Simulation summary

tetragonal WSi2 (I4/mmm), (110) surface by r2SCAN+rVV10 -> surface energy 2.74 J/m²
(10-2)-oriented monoclinic Sb2O(SO4)2 surface (C2/c) by r2SCAN -> surface energy 0.23 J/m²
(100)-oriented tetragonal Ga2CN surface (P-4m2) by r2SCAN -> surface energy 0.57 J/m²
hexagonal ThPt4Si (P6/mmm) by PBEsol -> shear modulus 76 GPa, Young's modulus 203 GPa
half-Heusler LiMgSb (F-43m) by r2SCAN+rVV10 -> volume 24.1 Å³ per atom
orthorhombic AlGe2 (Pmma) by r2SCAN -> volume 20.7 Å³ per atom
(331)-oriented cubic Li2PdAg surface (Fm-3m) by r2SCAN -> surface energy 0.93 J/m²
NiSi(BO3)2 (R-3), temperature: 300, mass of: Ni, mass: 24.3 by Boltzmann equation in r2SCAN+U, with Ni's mass set to 24.3 -> mean width of the phonons, as a share of their frequency, at 300 K by the Boltzmann equation in r2SCAN+U, with one element's mass changed 0.61 %, share of the lattice thermal conductivity that is tunnelling between modes at 300 K by the Boltzmann equation in r2SCAN+U, with one element's mass changed 1.06 %, share of the heat-carrying phonons' scattering that is by four-phonon collisions at 300 K by the Boltzmann equation in r2SCAN+U, with one element's mass changed 3.3 %, free path beyond which half of the heat is carried at 300 K by the Boltzmann equation in r2SCAN+U, with one element's mass changed 40.2 nm
tetragonal NbPO2N2 (I41md) by HSE06 -> net moment 0.00 μB per atom
Ra2U2O7 (Cmcm) by r2SCAN+U (remark: without scattering by spins) -> lattice thermal conductivity along a at 600 K by the Boltzmann equation in r2SCAN+U 2.41 W/(m K), lattice thermal conductivity along b at 600 K by the Boltzmann equation in r2SCAN+U 1.22 W/(m K), lattice thermal conductivity along c at 600 K by the Boltzmann equation in r2SCAN+U 1.70 W/(m K), lattice thermal conductivity in its best direction at 600 K by the Boltzmann equation in r2SCAN+U 2.41 W/(m K), mean lattice thermal conductivity with one isotope of each element at 600 K by the Boltzmann equation in r2SCAN+U 1.78 W/(m K)
rhombohedral MgNiO3 (R-3), wavelength: 193 by HSE06 -> refractive index at 193 nm on HSE06's bands 0.76, birefringence at 193 nm on HSE06's bands 0.041
monoclinic Ca3V2O8 (P21/c) by HSE06 -> volume 16.2 Å³ per atom
ε-MoO3 by r2SCAN+rVV10 -> energy of formation -2.07 eV per atom [measured: MoO3 (Pnma): formation enthalpy = -180 kcal/mol]
rhombohedral SrMn2GaAs3 (R3m) by r2SCAN -> net moment 0.00 μB per atom
orthorhombic Th5SnO12 (Pca21), wavelength: 248, thickness: 2000, diameter: 80, bias: 5, gap: HSE06, bands: semilocal by AMSET (on r2SCAN's bands) -> mobility of electrons in the photodiode 66.9 cm²/(V s), mobility of holes in the photodiode 6.8 cm²/(V s)
monoclinic CsAsO3 (P21/c) by r2SCAN -> lattice thermal conductivity along a at 300 K by the Boltzmann equation in r2SCAN 0.73 W/(m K), lattice thermal conductivity along b at 300 K by the Boltzmann equation in r2SCAN 1.49 W/(m K), lattice thermal conductivity along c at 300 K by the Boltzmann equation in r2SCAN 0.73 W/(m K), free path beyond which half of the heat is carried at 300 K by the Boltzmann equation in r2SCAN 4.4 nm, mean lattice thermal conductivity with one isotope of each element at 300 K by the Boltzmann equation in r2SCAN 1.01 W/(m K), share of the heat-carrying phonons' scattering that is by four-phonon collisions at 300 K by the Boltzmann equation in r2SCAN 21.0 %
monoclinic Sr18NiTi8O36 (C2/m) by HSE06 -> calculated band gap 2.81 eV
triclinic Ge4WO11 (P-1) by r2SCAN -> net moment 0.00 μB per atom
orthorhombic MgAl2SiAs4 (Pmn21) by r2SCAN -> calculated band gap 1.78 eV
hexagonal PdAs (P63/mmc) by r2SCAN -> density 8.64 g/cm³, energy above competing phases 65 meV/atom, cohesive energy 3.77 eV/atom, states at Fermi level 0.43 per eV per atom
BaSr2Be4Si4B4O21 (Pmn21) by r2SCAN -> energy of formation -3.00 eV per atom
AlRh2O6 (P42/mnm) by r2SCAN -> largest atomic moment 0.30 μB, magnetisation 0.00 T, size of the spin polarisation at Fermi level 0.00 %, lead of parallel spins over the best other order -5.3 meV per magnetic atom
cubic CaY3BiSe3 (Pm-3m) by r2SCAN+rVV10 -> density 5.96 g/cm³, energy above competing phases 55 meV/atom, cohesive energy 5.07 eV/atom, states at Fermi level 0.34 per eV per atom
orthorhombic Cu2TiTe3 (Pmmn) by r2SCAN+rVV10 -> bulk modulus 25 GPa
orthorhombic ScAsTe3 (Pnma), temperature: 600, bands: hse06, carriers: holes, doping: 19 by strained cells' levels (r2SCAN, without spin-orbit coupling) -> holes' deformation potential 1.5 eV
(211)-oriented Heusler TmPd2Sn surface by r2SCAN -> work function 3.76 eV
ZnAlP2N5 (Cm), (100) surface by r2SCAN (remark: may be polar) -> surface energy 2.13 J/m²
Cu6Sn4Si6P12S (I-43m) by r2SCAN -> energy of formation -0.20 eV per atom
tetragonal ThPt15In2Sn2 (P4/mmm) by r2SCAN -> shear modulus 64 GPa, Young's modulus 175 GPa
LiAlO2 (R-3m), temperature: 300 by Boltzmann equation in PET-MAD, on a structure that the potential relaxed and DFT didn't -> share of the lattice thermal conductivity that is tunnelling between modes at 300 K by the Boltzmann equation in a learned potential 1.86 %, share of the heat-carrying phonons' scattering that is by four-phonon collisions at 300 K by the Boltzmann equation in a learned potential 14.2 %, free path beyond which half of the heat is carried at 300 K by the Boltzmann equation in a learned potential 15.3 nm, lattice thermal conductivity along a at 300 K by the Boltzmann equation in a learned potential 29.97 W/(m K), lattice thermal conductivity along b at 300 K by the Boltzmann equation in a learned potential 29.97 W/(m K), lattice thermal conductivity along c at 300 K by the Boltzmann equation in a learned potential 10.53 W/(m K) [measured: LiAlO2 (P41212): thermal conductivity = 13.5 W/(m K) (300 K, experimental value quoted from Ortiz et al.)]
orthorhombic TaVO4 (Cmmm) by r2SCAN+U -> density 7.36 g/cm³, energy above competing phases 39 meV/atom
triclinic Nd2Zr3O9 (P-1) by HSE06 (remark: 4f levels left out) -> calculated band gap 5.43 eV